{"compound": "hexagonal WTaCsN₄ (112̄0) surface", "space_group": "P6₃", "method": "r2SCAN+rVV10", "γ_surf [J/m^2]": 1.5}
{"compound": "orthorhombic Sn₅Pt₂Pb₃O₂₀ (110) surface", "space_group": "Cmmm", "method": "DFT-r2SCAN", "γ_surf [J/m^2]": 1.3}
{"compound": "ZrTa2AgN", "space_group": "P4/nmm", "system": "no spin", "method": "DFT-r2SCAN", "density ρ [g/cc]": 12.15, "cohesive energy of the solid [eV/atom]": 6.47, "DOS at the Fermi level [per eV per atom]": 0.607}
{"compound": "Ge9Sb2", "space_group": "Pmma", "method": "DFT-r2SCAN", "volume per atom [A^3/atom]": 26}
{"compound": "tetragonal Ga₂Zn₅Mg₆Sb₂O₁₈F₂", "space_group": "I4̄", "method": "DFT-r2SCAN", "compression modulus [GPa]": 152}
{"compound": "rhombohedral InScNa₂S₄", "space_group": "R3̄m", "method": "DFT-r2SCAN", "density ρ [g/cc]": 3.38, "energy relative to competing phases [meV per atom]": 1, "cohesive energy of the solid [eV/atom]": 4.11}
{"compound": "orthorhombic In₄Pt₂Zr₅", "space_group": "Cmmm", "method": "DFT-r2SCAN", "formation energy from the elements [eV/atom]": -0.6}
{"compound": "TiRu4Si5", "space_group": "P4/mmm", "system": "(001) surface, slab: large", "method": "RPBE", "H adsorption energy (RPBE) [eV]": -0.37, "RPBE E_ad(CO) [eV]": -1.00, "RPBE adsorption energy of H relative to that of CO [eV]": 0.63}
{"compound": "La2ThScNi2", "space_group": "Pmm2", "method": "DFT-r2SCAN", "largest local moment [Bohr magnetons]": 0.13, "saturation magnetisation μ_0M_s [T]": 0.05, "unsigned degree of spin polarisation at E_F [%]": 7, "energetic preference for ferromagnetism over the lowest-lying alternative ordering [meV per magnetic atom]": 9}
{"compound": "triclinic Mo₁₇Ti₃FeNiS₃₉", "space_group": "P1", "method": "DFT-r2SCAN", "compression modulus [GPa]": 54}
{"compound": "monoclinic Mo₃RbO₉ (001) surface", "space_group": "C2", "system": "atoms: as cut", "method": "DFT-r2SCAN", "ionization energy (IE) calculated with a semilocal XC functional [eV]": 3.00, "CBM depth below vacuum (semi-local functional) [eV]": 1.42}
{"compound": "Mg4Rh7Sb6", "space_group": "Im-3m", "method": "r2SCAN+rVV10", "shear modulus of elasticity [GPa]": 69, "tensile modulus [GPa]": 177}
{"compound": "triclinic Tl₄SiCS₆ (110) surface", "space_group": "P1̄", "method": "r2SCAN+rVV10", "γ_surf [J/m^2]": 0.3}
{"compound": "monoclinic MgBi₂Te₄", "space_group": "C2/m", "method": "r2SCANh", "formation energy from the elements [eV/atom]": -0.5}
{"compound": "orthorhombic Hf₇BiSi₇BO₃₂", "space_group": "Pmm2", "method": "r2SCAN+rVV10", "formation energy from the elements [eV/atom]": -3.3}
{"compound": "tetragonal BeNaN", "space_group": "I4₁/acd", "method": "DFT-HSE06", "theoretical minimum direct band gap [eV]": 2.41}
{"compound": "tetragonal Pt₁₀Ni₆B", "space_group": "I4/mmm", "method": "DFT-r2SCAN", "volume per atom [A^3/atom]": 14}
{"compound": "AlF3", "space_group": "P-1", "method": "DFT-HSE06", "theoretical minimum direct band gap [eV]": 8.96, "experiment": "AlF3 (R-3c): band gap = 11.0 eV (approximate value)"}
{"compound": "tetragonal WTi₄Ge₅Sb₅", "space_group": "P4/nmm", "system": "pH: 7", "method": "a Pourbaix diagram (r2SCAN, with tabulated energies of ions and oxides)", "Pourbaix decomposition energy at pH 7 and 0 V [eV/atom]": 1.08, "atomic fraction lost to dissolution or gas evolution at pH 7 and 0 V (excluding O and H) [%]": 40, "volume ratio of oxygen-containing solid products to the parent phase at pH 7 and 0 V": 0.4}
{"compound": "rhombohedral ordered MgHf₀.₅Ti₀.₅O₃", "space_group": "R3", "method": "DFT-HSE06", "theoretical minimum direct band gap [eV]": 5.57}
{"compound": "Sc3TiN4", "space_group": "Cmmm", "method": "DFT-r2SCAN", "density ρ [g/cc]": 4.59, "energy relative to competing phases [meV per atom]": 3, "cohesive energy of the solid [eV/atom]": 6.61, "DOS at the Fermi level [per eV per atom]": 0.18}
{"compound": "orthorhombic Zn₂As₂O₇", "space_group": "Fdd2", "method": "DFT-r2SCAN", "theoretical E_g [eV]": 3.0}
{"compound": "orthorhombic V₄C₃", "space_group": "Cmmm", "method": "DFT-r2SCAN", "density ρ [g/cc]": 5.76, "energy relative to competing phases [meV per atom]": 62, "cohesive energy of the solid [eV/atom]": 6.50, "DOS at the Fermi level [per eV per atom]": 0.61}
{"compound": "RuRhZn6", "space_group": "Fm-3m", "method": "DFT-r2SCAN", "volume per atom [A^3/atom]": 13}
{"compound": "orthorhombic Cr₃Si₅B", "space_group": "Cmcm", "method": "DFT-r2SCAN", "largest local moment [Bohr magnetons]": 1.24, "saturation magnetisation μ_0M_s [T]": 0.00, "unsigned degree of spin polarisation at E_F [%]": 0.00, "energetic preference for ferromagnetism over the lowest-lying alternative ordering [meV per magnetic atom]": -22}
{"compound": "triclinic Al₃MgB₃O₁₀", "space_group": "P1̄", "method": "DFT-r2SCAN", "shear modulus of elasticity [GPa]": 161, "tensile modulus [GPa]": 391}
{"compound": "monoclinic Cu₁₆AgLa₇O₃₂", "space_group": "P2", "method": "r2SCAN+U", "volume per atom [A^3/atom]": 12}
{"compound": "Mg3(PO4)2", "space_group": "P21/c", "method": "HSEsol", "theoretical minimum direct band gap [eV]": 6.61, "density ρ [g/cc]": 3.06, "energy relative to competing phases [meV per atom]": 34, "experiment": "Mg3(PO4)2 (monoclinic, P21/c): density = 2.74 g/cm³"}
{"compound": "LiFeO2", "space_group": "Cmc21", "method": "DFT-HSE06", "theoretical E_g [eV]": 2.4}
{"compound": "LiAl5Sb4Te2", "space_group": "C2", "system": "(001) surface", "method": "r2SCAN+rVV10", "ionization potential [eV]": 4.4}
{"compound": "cubic SnHg₇As₄I₆", "space_group": "P2₁3", "method": "DFT-HSE06", "theoretical E_g [eV]": 1.9}
{"compound": "monoclinic Na₄GeNb₂TeO₁₂", "space_group": "C2/m", "method": "DFT-r2SCAN", "shear modulus of elasticity [GPa]": 82, "tensile modulus [GPa]": 202}